Calculated properties

[HSE06] Ag2CdSiS3Te (Cm), +1.6% biaxial strain in the (001) plane: V/N = 24.7 Å³ per atom
[r²SCAN] Ti4Mo3 (Cm): V/N = 16.2 Å³ per atom
[HISS] Ta5WCo4 (P4/mmm): V/N = 14.4 Å³ per atom
[PBEsol] A15 Cr3Pt, at 5 GPa: V/N = 12.1 Å³ per atom; vs expt.: Cr3Pt (Pm-3n) at ambient pressure: volume = 13.08 Å³/atom (diffraction)
[MACE-MPA-0 (machine-learned potential)] MnFeSn (Pnma), -1.2% biaxial strain in the (001) plane: V/N = 15.2 Å³ per atom
[PBEsol] PdCuAuIn (Pmmm), at 3 GPa: V/N = 15.4 Å³ per atom
[MACE-MPA-0 (machine-learned potential)] elemental silver (Im-3m), +2.4% uniaxial strain along [001]: V/N = 18.2 Å³ per atom; vs expt.: unstrained Ag (Fm-3m): volume = 16.87 Å³/atom (diffraction)
[HSE06] scheelite-type SrMoO4 (I41/a), at 16 GPa: V/N = 12.6 Å³ per atom; vs expt.: SrMoO4 (I41/a) at ambient pressure: volume = 14.55 Å³/atom (diffraction)
[PBEsol] Fr8HfZrTe8 (Amm2): V/N = 51.2 Å³ per atom
[PBEsol] BaCu2InSe3S (Cm), -4.5% uniaxial strain along [010]: V/N = 23.6 Å³ per atom
[HSE06] Ba9Ge4O (I4/m), +1.5% uniaxial strain along [001]: V/N = 36.6 Å³ per atom
[HISS] MgNbRh2 (Fm-3m): V/N = 15.0 Å³ per atom
[HSE06] Cu4AlGa (Pmmm): V/N = 12.8 Å³ per atom
[HSE06] Co3GeTe4 (I-42m) (remark: doubtful): V/N = 30.6 Å³ per atom
[r2SCAN+rVV10] C4H10Br2CuN10 (P-1), at 4 GPa: V/N = 9.2 Å³ per atom; vs expt.: C4H10Br2CuN10 (P-1) at ambient pressure: volume = 11.06 Å³/atom (295 K, diffraction)
[HSE06] LiSc2NbO6 (P21/c): V/N = 11.0 Å³ per atom
[PBEsol] TiPt2Al5 (I4/mmm): V/N = 15.0 Å³ per atom
[r2SCAN+rVV10] WNb3S7Te (Pm), -2.4% biaxial strain in the (001) plane: V/N = 19.5 Å³ per atom
[PET-OMat-S (machine-learned potential)] Si2GeC3 (Cm), Cm order with 50% unlike pairs: V/N = 11.0 Å³ per atom
[PBEsol] CsCl-type PdIn, +3.6% biaxial strain in the (110) plane: V/N = 17.6 Å³ per atom
[r²SCAN] Hf2ZrTiO8 (P-42m), +1% biaxial strain in the (001) plane: V/N = 10.8 Å³ per atom
[OFR2] ordered Sn0.5Ge0.5Se (R-3m): V/N = 23.9 Å³ per atom
[HSE06] n = 3 Ruddlesden–Popper Sr4Ti3O10: V/N = 12.6 Å³ per atom
[PBEsol] Sc6PtS2 (P-62m): V/N = 18.4 Å³ per atom